Task: estimate the DFT (r2SCAN) result for a (110)-oriented orthorhombic TiSnS₄ surface (space group Imma) (10.0-Å-thick slab).
Answer: ionization energy 6.46 eV

Task: estimate the rVV10 result for a (001)-oriented film of ScLuO₃ (thickness: approx. 12 Å, indexing: ordered cell).
Answer: ionization energy 6.26 eV

Task: estimate the DFT (r2SCAN) result for a (010)-oriented orthorhombic CdHgZnTe₃ surface (space group Imm2) (4.5-Å-thick slab).
Answer: ionization energy 5.40 eV

Task: estimate the optB88-vdW result for a freestanding sheet of monoclinic WMo₂S₆ (space group Cm) (2-layer stack) (remark: doubtful).
Answer: ionization energy 5.54 eV

Q: What does DFT (PBEsol) give for a (101)-oriented tetragonal TlGaTe₂ surface (space group I4/mcm) (5.3-Å-thick slab)?
A: The ionization energy is 4.88 eV.

Task: estimate the DFT (PBE) result for the (10-10) surface of cinnabar HgTe (space group P3121) (5.5 Å film).
Answer: ionization energy 4.33 eV
In the lab, HgTe (F-43m) shows an ionisation energy of 5.5 eV (photoelectric threshold).

Task: estimate the DFT (PBE) result for a (101̄0)-oriented hexagonal MgCdZnTe₃ surface (space group P6₃mc) (11.6-Å-thick slab).
Answer: ionization energy 5.29 eV

Q: What does DFT (r2SCAN) give for a (100)-oriented orthorhombic GaAl₂P₂N surface (space group Imm2) (9.0-Å-thick slab)?
A: The ionization energy is 5.44 eV.

Task: estimate the DFT (PBEsol) result for a (112̄0)-oriented rhombohedral Ga₂NP surface (space group R3m) (7.0-Å-thick slab).
Answer: ionization energy 5.31 eV

Task: estimate the DFT (PBEsol) result for a (001)-oriented orthorhombic SrCuO₂ surface (space group Cmcm) (8.0-Å-thick slab).
Answer: ionization energy 3.99 eV

Q: What does HSE06@PBE give for a (010)-oriented monoclinic ordered GaAs₀.₈Sb₀.₂ surface (space group Cm) (8.2-Å-thick slab)?
A: The ionization energy is 5.21 eV.

Task: estimate the vdW-DF2 result for a freestanding sheet of ordered Hf₀.₇₅Zr₀.₂₅S₃.
Answer: ionization energy 6.24 eV

Q: What does LAK give for a (112̄0)-oriented hexagonal Na₃Cl₂Br surface (space group P6̄m2) (8.0-Å-thick slab)?
A: The ionization energy is 6.99 eV.

Task: estimate the HSE06@PBE result for a (111)-oriented fluorite CdF₂ surface (space group Fm3̄m) (9.5-Å-thick slab).
Answer: ionization energy 9.99 eV
As measured, CdF2 (Fm-3m) has an ionisation energy of 11.7 eV (photoemission threshold, Ar-sputtered and annealed surface, UPS).

Q: What does DFT (PBEsol) give for the (10-10) surface of 6H-ZnS (space group P63mc) (7.5 Å film)?
A: The ionization energy is 5.06 eV.
When ZnS (phase not stated) is measured, the ionisation energy is 7.5 eV.

Q: What does DFT (PBE) give for the (100) surface of In2GaSb3 (space group I-4m2) (4.6 Å film)?
A: The ionization energy is 4.78 eV.

Task: estimate the HSE06@PBE result for a (110)-oriented monoclinic In₂Ge₂O₇ surface (10.6-Å-thick slab).
Answer: ionization energy 8.81 eV

Task: estimate the HSE06@PBE result for a (001)-oriented pyrite-type PtP₂ surface (space group Pa3̄) (11.4-Å-thick slab) (remark: doubtful: the step to a band edge, which was taken from another method's bands, may not hold here).
Answer: ionization energy 5.64 eV

Task: estimate the PBE+D3(BJ) result for a (110)-oriented zincblende GaP surface (7.7-Å-thick slab).
Answer: ionization energy 5.37 eV
In experiments on it, the ionisation energy is 5.95 eV ((110) face).

Q: What does DFT (PBEsol) give for the (11-20) surface of Ge3Si (space group P3m1) (11.9 Å film, hydrogen-capped)?
A: The ionization energy is 4.38 eV.

Task: estimate the HSE06@PBE result for the (110) surface of 3C-SiC (space group F-43m) (6.2 Å film, hydrogen-capped).
Answer: ionization energy 5.77 eV

Q: What does DFT (PBEsol) give for a (110)-oriented cubic GaN surface (8.0-Å-thick slab)?
A: The ionization energy is 5.81 eV.
In the lab, GaN (P63mc) shows an ionisation energy of 7.5 eV (p-type; sum of electron affinity and band gap).

Task: estimate the hybrid DFT (HSE06) result for a (010)-oriented monoclinic YCN surface (space group C2/m) (3.7-Å-thick slab).
Answer: ionization energy 4.57 eV

Task: estimate the DFT (PBEsol) result for a freestanding sheet of Bi₃SbSe₃Te₃ (remark: doubtful).
Answer: ionization energy 5.72 eV

Task: estimate the PBE+D3 result for the (11-20) surface of MgHgZn3S5 (space group R3m) (3.9 Å film).
Answer: ionization energy 6.00 eV

Q: What does DFT (PBE) give for a (0001)-oriented beta-Ge₃N₄ surface (7.7-Å-thick slab)?
A: The ionization energy is 5.81 eV.

Q: What does DFT (PBE) give for a (110)-oriented B1 LiCl surface (14.3-Å-thick slab)?
A: The ionization energy is 6.72 eV.

Q: What does DFT-LDA give for the (11-20) surface of PbSnSSe (space group R3m) (6.4 Å film)?
A: The ionization energy is 4.80 eV.

Task: estimate the WC result for a (010)-oriented orthorhombic ordered Sn₀.₅Ge₀.₅O₂ surface (space group Cmmm) (6.6-Å-thick slab).
Answer: ionization energy 7.61 eV

Task: estimate the DFT (PBE) result for a (110)-oriented orthorhombic Ti₂N₂O surface (space group Cmc2₁) (20.5-Å-thick slab).
Answer: ionization energy 4.59 eV

Q: What does DFT-LDA give for a (001)-oriented β-NbNO surface (10.3-Å-thick slab)?
A: The ionization energy is 6.96 eV.

Q: What does optB88-vdW give for a (112̄0)-oriented rhombohedral AuCu₃OS surface (space group R3m) (9.8-Å-thick slab)?
A: The ionization energy is 5.47 eV.